Be2SbI (#122) / r2SCAN+rVV10 / static relative permittivity 10.4
NiSi3P4 (#215) / r2SCAN+rVV10 / static relative permittivity 20.5
NaPb2SbTe4 (#65) / r2SCAN+rVV10 / static relative permittivity 115.7
Ra3Ga3NbSi2O14 (#1) / r2SCAN / static relative permittivity 11.7
Ca2CdP2 (Cmc21) / r2SCAN / static relative permittivity 16.4
BeB2Se4 (#82) / r2SCAN / static relative permittivity 8.3
KTeO3 (Fm-3m) / r2SCAN / static relative permittivity 108.8
ScTaS4 (#3) / r2SCAN+rVV10 / static relative permittivity 24.6
ZnICl (#144) / r2SCAN+rVV10 / static relative permittivity 6.0
α-ZnCl2 / r2SCAN+rVV10 / static relative permittivity 5.2
Cs2SnF6 (#164) / HSE06 / static relative permittivity 7.9
K4Pt3 (R-3m) / r2SCAN+rVV10 / static relative permittivity 11.5
Li2GeO3 (#36) / r2SCAN / static relative permittivity 6.5 [lab value: static permittivity 6.36 (powder, Hakki-Coleman microwave resonator)]
TlBF4 (#141) / r2SCAN / static relative permittivity 7.3
cubic BaZrO3 (#221) / HSE06 / static relative permittivity 55.1 [lab value: static permittivity 40 (perovskite, ceramic)]
YTiNbO6 (#14) / LDA / static relative permittivity 44.9 [lab value: YTiNbO6 (euxenite, Pbcn): static permittivity 19 (ceramic, at microwave frequency)]
K2Na(IO3)3 (#158) / r2SCAN / static relative permittivity 7.5
KSeO2F (#11) / HSE06 / static relative permittivity 6.1
Li2SeI6 (C2/m) / r2SCAN+rVV10 / static relative permittivity 25.9
Sn2O3 (Pmn21) / r2SCAN+rVV10 / static relative permittivity 11.4
CsLa(SO4)2 (#14) / r2SCAN / static relative permittivity 7.8
GaSi2P (#160) / r2SCAN / static relative permittivity 11.8
K2PtSe2 (Immm) / r2SCAN / static relative permittivity 9.0
SnS (P63mc) / r2SCAN+rVV10 / static relative permittivity 19.8 [lab value: SnS (orthorhombic, distorted NaCl, Pnma): static permittivity 32]
Ag3AsBr6 (#148) / r2SCAN / static relative permittivity 23.5
La2CoAlO6 (#148) / r2SCAN+U / static relative permittivity 24.0
KNa5Te2F2 (#123) / r2SCAN / static relative permittivity 11.0
cubic perovskite CsSrF3 / r2SCAN / static relative permittivity 23.5
Li2ZrN2 (P-3m1) / r2SCAN / static relative permittivity 36.1
V4MoO13 (#1) / r2SCAN / static relative permittivity 22.0
KLi3Se2 (C2/m) / PBEsol / static relative permittivity 12.2
Ho9Ti6TaO28 (P1) / r2SCAN / static relative permittivity 44.4